Task: estimate the DFT-PBEsol result for Ag2As2S3Te3 (Cm).
Answer: formation energy 0.05 eV per atom

Q: What does PBE+D4 give for In3AlP2As2 (Fmm2, No. 42) (remark: doubtful: it includes the strain energy of another functional's geometry)?
A: The formation energy is -0.24 eV per atom.

When ZnCa2N2 (I4/mmm) is measured, the formation enthalpy is -379 kJ/mol (298 K, calorimetry).
Q: What does DFT (LDA) give for ZnCa2N2 (I4/mmm, No. 139) (remark: doubtful: it includes the strain energy of another functional's geometry)?
A: The formation energy is -0.99 eV per atom.

Experimentally, HfTiO4 (orthorhombic alpha-PbO2 type, disordered, Pbcn) has a formation enthalpy of -2034 kJ/mol (powder, 298 K, oxide-melt solution calorimetry with tabulated oxide enthalpies).
Q: What does DFT (LDA) give for HfTiO4 (Pc) (remark: doubtful: it includes the strain energy of another functional's geometry)?
A: The formation energy is -3.71 eV per atom.

Task: estimate the r²SCAN+rVV10 result for Sn2PbS2Se (Cmcm).
Answer: formation energy -0.54 eV per atom

Q: What does PBE+D3(BJ) give for FeMn2O6 (Cmce, No. 64) (remark: not the ground state)?
A: The formation energy is -1.46 eV per atom.

Task: estimate the PBE+D3(BJ) result for WMoS4 (Pmma).
Answer: formation energy -0.98 eV per atom

Task: estimate the PET-OMat-S (machine-learned potential) result for CsGaS2-mC16 (C2/c).
Answer: formation energy -1.07 eV per atom

Task: estimate the DFT (LDA) result for VZr2N3 (P-3m1, No. 164) (remark: doubtful: it includes the strain energy of another functional's geometry).
Answer: formation energy -1.93 eV per atom

Task: estimate the DFT (r2SCAN) result for ZrPtGe (F-43m) (remark: doubtful: it includes the strain energy of another functional's geometry).
Answer: formation energy -1.13 eV per atom

Task: estimate the rev-vdW-DF2 result for a two-dimensional crystal of Ge2C3 (R3m, No. 160) (1L).
Answer: formation energy 0.81 eV per atom

Q: What does MS2 give for Pb4Cs4Br11Cl (Pm, No. 6) (remark: doubtful: it includes the strain energy of another functional's geometry)?
A: The formation energy is -1.42 eV per atom.

Task: estimate the PET-OMat-S+D3(BJ) (machine-learned potential) result for a two-dimensional crystal of Hg3AsSe3SI (P6_3mc, No. 186) (1L).
Answer: formation energy -0.09 eV per atom

Q: What does PET-OMat-S (machine-learned potential) give for Heusler LiAg2Sn (Fm-3m)?
A: The formation energy is -0.24 eV per atom.

Task: estimate the DFT-PBEsol result for IrWO5 (Amm2).
Answer: formation energy -1.45 eV per atom

Q: What does rSCAN give for ordered MgSe0.5Te0.5 (Pmn2_1, No. 31)?
A: The formation energy is -1.25 eV per atom.

Task: estimate the DFT-PBEsol result for Na8Tl2ClF7Br2 (Pm).
Answer: formation energy -2.13 eV per atom

Q: What does DFT-PBEsol give for Al4AsP2Sb (Amm2, No. 38)?
A: The formation energy is -0.38 eV per atom.

Q: What does DFT (LDA) give for LuAuGe (P63mc)?
A: The formation energy is -0.84 eV per atom.

Q: What does MACE-MPA-0 (machine-learned potential) give for Zr3GeSi2N8 (Pm, No. 6)?
A: The formation energy is -0.95 eV per atom.

Experimentally, GaAgS2 (I-42d) has a formation enthalpy of -302.8 kJ/mol (298 K, EMF).
Task: estimate the DFT (r2SCAN) result for chalcopyrite GaAgS2.
Answer: formation energy -0.64 eV per atom

Task: estimate the DFT-PBEsol result for ZnMgCd2S3Te (Pm, No. 6).
Answer: formation energy -0.77 eV per atom

Q: What does MACE-MPA-0+D3(BJ) (machine-learned potential) give for Na2LiSb (P63mc)?
A: The formation energy is -0.45 eV per atom.

Q: What does DFT-PBEsol give for Co3Mo3Ge2Si2 (Pm, No. 6)?
A: The formation energy is -0.22 eV per atom.

Task: estimate the MACE-MPA-0 (machine-learned potential) result for InAlGa2O6 (Cm).
Answer: formation energy -2.20 eV per atom

Task: estimate the PET-OMAD-S (machine-learned potential) result for ellisite (Tl3AsS3).
Answer: formation energy -0.28 eV per atom

Q: What does SevenNet-l3i5+D3(BJ) (machine-learned potential) give for InYH6O6 (P-6, No. 174)?
A: The formation energy is -1.56 eV per atom.

Q: What does optB86b-vdW give for 4Hb-TaSe2 (remark: doubtful: it includes the strain energy of another functional's geometry)?
A: The formation energy is -0.81 eV per atom.

Task: estimate the DFT-PBEsol result for TiHfSr2O6 (P4mm, No. 99).
Answer: formation energy -3.35 eV per atom

In experiments on AlNi (Pm-3m), the formation enthalpy is -120 kJ/mol (give or take 0.041, by oxide melt solution calorimetry).
Q: What does MACE-MPA-0 (machine-learned potential) give for AlNi (P6/mmm, No. 191)?
A: The formation energy is -0.48 eV per atom.

Task: estimate the DFT-PBEsol result for Co3Cd2MgO6 (Cm, No. 8) (remark: doubtful: it includes the strain energy of another functional's geometry).
Answer: formation energy -1.06 eV per atom

Q: What does MACE-MPA-0 (machine-learned potential) give for ZrYbSi2 (Amm2, No. 38)?
A: The formation energy is -0.64 eV per atom.